DFT results

Compound, Symmetry, Case, Functional, Remark, Result, experiment
L12 VPt₃, -, "Zn-on-Pt substitution (Zn_Pt), substituted fraction x = 1/24", DFT (r2SCAN), -, lattice parameter a 3.896 angstrom; mean distance between the dopant and its 12 nearest neighbours 2.742 angstrom; ΔV/V (per-atom volumes) -0.203 %, -
Ni2In3, P-3m1, "Cd substituting for Ni, 1 in 12", DFT (r2SCAN), -, lattice parameter a 4.417 angstrom; lattice parameter c 5.359 angstrom; mean distance between the dopant and its 11 nearest neighbours 2.877 angstrom; ΔV/V (per-atom volumes) 2.918 %, -
Ni₄ZnO₅, C2/m, -, DFT (r2SCAN), not the ground state, lattice parameter a 9.850 angstrom; unit-cell edge length b 2.972 angstrom; lattice parameter c 7.275 angstrom, -
rock-salt GaTe, Fm-3m, -, DFT (PBEsol), -, lattice parameter a 5.799 angstrom, -
WCo2Al, P4/mmm, "Mo substituting for W, 1 in 8", DFT (r2SCAN), -, lattice parameter a 2.704 angstrom; lattice parameter c 6.563 angstrom; mean distance between the dopant and its 12 nearest neighbours 2.642 angstrom; ΔV/V (per-atom volumes) -0.065 %, -
Mg₃Se₂Te, Cm, -, DFT (r2SCAN), -, lattice parameter a 7.478 angstrom; unit-cell edge length b 4.319 angstrom; lattice parameter c 10.61 angstrom; volumetric mass density 3.475 g cm⁻³; average nearest-neighbor distance ⟨dNN⟩ 2.605 angstrom; average distance from Te to its 4 nearest neighbors 2.743 angstrom, -
Sc₂AlN₃, Pmmn, "In-on-Sc substitution (In_Sc) (site 2 of 2), substituted fraction x = 1/16", DFT (r2SCAN), -, lattice parameter a 3.063 angstrom; unit-cell edge length b 4.430 angstrom; lattice parameter c 9.226 angstrom; mean distance between the dopant and its 6 nearest neighbours 2.259 angstrom; ΔV/V (per-atom volumes) 0.504 %, -
Ta2PdNiSi4, Pm, -, DFT (r2SCAN), -, lattice parameter a 5.949 angstrom; unit-cell edge length b 2.953 angstrom; lattice parameter c 6.648 angstrom; volumetric mass density 9.092 g cm⁻³; average nearest-neighbor distance ⟨dNN⟩ 2.453 angstrom; average distance from Pd to its 6 nearest neighbors 2.501 angstrom, -
ScMn₄Al₈, I4/mmm, -, DFT (r2SCAN), "doubtful: a missing or small moment may come from starting with too little spin, or none", lattice parameter a 8.661 angstrom; lattice parameter c 4.847 angstrom, "a = 8.773, c = 5.063 Å (diffraction)"
LaY4Al5, P4/mmm, -, DFT (r2SCAN), -, lattice parameter a 3.646 angstrom; lattice parameter c 18.23 angstrom, -
Ru₂Ni₃Al₅, Cmmm, -, DFT (r2SCAN), -, lattice parameter a 4.058 angstrom; unit-cell edge length b 20.33 angstrom; lattice parameter c 3.008 angstrom; volumetric mass density 6.869 g cm⁻³; average nearest-neighbor distance ⟨dNN⟩ 2.488 angstrom; min. internuclear distance 2.462 angstrom, -
Sc₃IrO, Cmcm, "Se-on-O substitution (Se_O), substituted fraction x = 1/6", DFT (r2SCAN), -, lattice parameter a 3.420 angstrom; unit-cell edge length b 11.37 angstrom; lattice parameter c 8.760 angstrom; mean distance between the dopant and its 6 nearest neighbours 2.561 angstrom; ΔV/V (per-atom volumes) 5.642 %, -